Formula & Symmetry & System & Theory & Remark & Result & experiment \\
\hline
C2H12N12O4 & #15 & at p = 1 GPa & HSE06+D3 & - & computed minimum direct energy gap 3.402 eV & - \\
AgSbS2 & #62 & - & M06-SX & - & computed minimum direct energy gap 2.351 eV; median energy of optical transitions 4.792 eV & AgSbS2 (miargyrite, monoclinic, Cc): band gap 1.72 eV (powder, diffuse reflectance spectroscopy) \\
Mg2SnSi2O8 & C2/m & on the lattice of Mg2SnGe2O8 & GW (G0W0 from r²SCAN) & - & computed minimum direct energy gap 5.956 eV & - \\
CsRbAg6Te4 & #12 & -0.8% uniaxial strain parallel to [001] & DFT-LDA & - & computed minimum direct energy gap 2.089 eV & - \\
Ag2GeO3 & #9 & - & r²SCAN+D3(BJ) & - & computed minimum direct energy gap 0.943 eV & - \\
Li3LaSb2 & #164 & - & GGA-PBEsol & doubtful: the gap is so narrow that the bands may be crossed or inverted & computed minimum direct energy gap 0.595 eV & - \\
Ruddlesden–Popper Ba3Hf2S7 & #139 & - & DFT-LDA & - & computed minimum direct energy gap 0.909 eV & - \\
NaLiHfTeO6 & #146 & - & HSE & - & computed minimum direct energy gap 5.114 eV; median energy of optical transitions 11.49 eV & - \\